Computed values

## Pt3NiGe2Si2 (Pm)
PET-OMat-S (machine-learned potential) results
G_VRH: 53.51 GPa
modulus of elasticity (Hill average): 143.3 GPa

## rock-salt GaN
DFT (LDA) results
G_VRH: 163.4 GPa
modulus of elasticity (Hill average): 400.8 GPa
energy relative to wurtzite: 452.9 meV per atom
Poisson's ratio from the Hill-averaged bulk and shear moduli: 0.226
longitudinal wave velocity of the polycrystalline aggregate: 7.854 km/s
experiment: GaN (P63mc): shear modulus 123 GPa (isotropic average of measured elastic constants), Young's modulus 320 GPa, Poisson's ratio 0.183 (298 K), longitudinal speed of sound 7.799 km/s (single crystal, average of measured single-crystal elastic constants)